DFT results

With HSE12s, we obtain for cubic ZnCa (space group No. 221) a calculated band gap of 0.00 eV.
Measurements on unstrained Cs3Bi2Br9 (layered vacancy-ordered triple perovskite, P-3m1) find an optical gap of 2.58 eV (powder, 300 K, diffuse reflectance). Calculations on Cs3Bi2Br9 (space group P-3m1) (+3% biaxial strain in the (0001) plane) with rev-vdW-DF2 yield a calculated band gap of 2.33 eV.
Calculations on Sr2SH2 (space group I4/mmm) (on the lattice of Ba2SH2) with r2SCAN yield a calculated band gap of 2.64 eV.
With HSE06, we obtain for tetragonal Al3AgP2Te2 (space group No. 115) a calculated band gap of 1.28 eV.
With DD-RSH-CAM, we obtain for GaAlN2 (space group Pmn21) (-1.5% biaxial strain in the (001) plane) a calculated band gap of 4.97 eV.
Calculations on tetragonal Cd2MgBeTe4 (space group No. 111) ((001) in-plane biaxial strain of +0.8%) with DD-r2SCANH yield a calculated band gap of 2.72 eV.
Calculations on ScGaN2 (space group Pmc21) with HSE06 yield a calculated band gap of 3.69 eV.
Calculations on Ba2SrZr3O9 (space group P3m1) with r2SCAN yield a calculated band gap of 3.82 eV.
When TiSe2 (P-3m1) is measured, the band gap is 0.07 eV. With rVV10, we obtain for 1T-TiSe2 (space group No. 164) a calculated band gap of 0.00 eV.
In experiments on Rb (Im-3m), the band gap is 0 eV (a metal, no gap). With r2SCAN, we obtain for hcp Rb (space group No. 194) a calculated band gap of 0.00 eV.
Calculations on monoclinic Al3InAsSb3 (space group No. 8) with GW (G0W0 from HSE06) yield a calculated band gap of 1.29 eV.
With r2SCAN+rVV10, we obtain for monoclinic PbSn2GeSe2Te2 (space group No. 6) ((001) in-plane biaxial strain of +1.6%) a calculated band gap of 0.55 eV.